[HSE06+D3(BJ)] AgAu2N in P4/mmm, #123, +0.5% biaxial strain in the (001) plane: calculated lowest direct band-gap energy E_dir = 1.169 eV
[revPBE+D3(BJ)] AlB3N3As in Pmm2, #25: calculated lowest direct band-gap energy E_dir = 1.095 eV
[r²SCAN] β-SiC, +2.25% biaxial strain in the (110) plane, other dimensions held: calculated lowest direct band-gap energy E_dir = 4.773 eV [measured: unstrained SiC (3C, F-43m): smallest direct gap = 5.8 eV (X5v-X1c critical point transition, assigned with band calculation, reflectivity)]
[PBEsol0] Al2NP in R3m, #160, +3.38% shear strain between [0001] and [1-100]: calculated lowest direct band-gap energy E_dir = 0.820 eV
[HSE06@PBE] In6TeSSe4, free-standing 2D crystal, +3.2% uniaxial strain in its plane, at right angles to a shortest lattice vector: calculated lowest direct band-gap energy E_dir = 1.923 eV
[HSE06@PBE] HfSiO4 in P2, #3, +3% shear strain between [001] and [010]: calculated lowest direct band-gap energy E_dir = 6.478 eV
[r²SCAN] Ge2TeSe in R3m, -2% biaxial strain in the (0001) plane: calculated lowest direct band-gap energy E_dir = 0.537 eV
[r²SCAN+D3(BJ)] Y3Sc4GaN8 in Pmmm: calculated lowest direct band-gap energy E_dir = 0.539 eV
[LDA] CdCl2 in R-3m, +1.5% uniaxial strain along [1-100], other dimensions held: calculated lowest direct band-gap energy E_dir = 3.227 eV [measured: unstrained CdCl2 (R-3m): band gap = 6.4 eV (single crystal, near-normal-incidence reflectance)]
[PBE0@PBE] InTeI in P2_1/c, #14: calculated lowest direct band-gap energy E_dir = 2.288 eV
[HSE06@PBE] GaS in P-6m2, #187: calculated lowest direct band-gap energy E_dir = 2.506 eV [measured: GaS (P63/mmc): smallest direct gap = 2.92 eV (modulated reflectance at room temperature)]
[PBE+D3(BJ)] Na12Au2CuAgO8 in Amm2, #38, -3% biaxial strain in the (001) plane: calculated lowest direct band-gap energy E_dir = 1.557 eV